Calculated properties

formula & space group & case & method & remark & result & experimental value \\
\hline
barium tungstate-II & - & Ta incorporated on the W sublattice, site 4e at 0.01 0.16 0.42 & r2SCAN with HSE06 band edges & further charges may be stable & E_ZPL (electron capture, initial charge 0) 3.89 eV; reorganization energy for electron capture by the q = 0 defect 1.35 eV; mean energy of the phonons coupled to electron capture by a center of charge 0 48 meV; lower bound on the HR factor for electron capture at charge 0 28.2; configuration-coordinate crossing-point barrier for electron capture by the 0 charge state 1.19 eV; emission peak energy for radiative electron capture in charge state 0 2.54 eV & - \\
magnesium arsenide (Mg₃As₂) & Ia-3, cubic & Al incorporated on the Mg sublattice, in the growth that favours it most & r2SCAN with HSE06 band edges & - & E_form (E_F at midgap) 0.25 eV & - \\
Pt₂PdMgO₆ & Cmmm, orthorhombic & native Pt interstitial, in equilibrium with the phases into which the crystal would decompose & r2SCAN with HSE06 band edges & further charges may be stable & E_form (E_F at midgap) 4.90 eV & - \\
monoclinic AlNbO4 & C2/m & (010) surface, ending in AlNbO4 over AlNbO4, from the bulk band edges & DFT-HSE06 & - & conduction band minimum below the vacuum level 4.7 eV & - \\
zircon-type hafnium silicate & - & F–vacancy defect pair (F_{O}–V_{Hf}) & DFT-r2SCAN & - & ε(−1/−3) − E_v 1.00 eV & - \\
cuprite cuprous oxide(111) slab & - & top layer O, then 4 Cu, from the bulk band edges & DFT-r2SCAN & - & ionization energy 4.9 eV & ionisation energy = 5.62 eV (cuprite, simple cubic, (111) face, 300 K, photoemission with 6 eV laser light) \\
corundum (alumina) & - & Y–vacancy defect pair (Y_{Al}–V_{Al}) & DFT-HSE06 & Y_Al–v_Al can rearrange into a lower defect & metastable ε(−1/−2) − E_v 1.99 eV; metastable E_c − ε(−1/−2) 6.12 eV; metastable ε(−2/−3) − E_v 1.95 eV; metastable E_c − ε(−2/−3) 6.15 eV & - \\
Cs3Bi2Br9 & P-3m1 & Se on Br's site, site 3e at 0.5 0 0 & r2SCAN+rVV10 with HSE06 band edges & - & PL FWHM (300 K, electron capture, initial charge 0) 0.49 eV & - \\
Ti₁₀Si₇(0001) slab & P-31m, trigonal & top layer half a plane of Ti₂Si, then 3 Si & DFT-r2SCAN & - & γ_surf 1.9 J/m² & - \\
GaZnLa₃Se₇ & P6₃, hexagonal & N incorporated on the Se sublattice, site 2b at 1/3 2/3 0.21, in the growth that favours it most & r2SCAN+rVV10 with HSE06 band edges & - & E_form (E_F at midgap) 1.86 eV & - \\
Cu2BeSiTe4 & I-42m & Be vacancy, in the growth that favours it most & r2SCAN+rVV10 with HSE06 band edges & - & charge-state 0 formation energy (E_F at the VB maximum) 0.81 eV; charge-state -1 formation energy (E_F at the VB maximum) 0.85 eV; charge-state -2 formation energy (E_F at the VB maximum) 0.99 eV & - \\
Ca5Ga2Sb6 & Pbam & Sb vacancy, site 4h at 0.02 0.4 0.5, in the growth that favours it most & r2SCAN+rVV10 with HSE06 band edges & further charges may be stable & E_form (E_F at midgap) 0.77 eV & - \\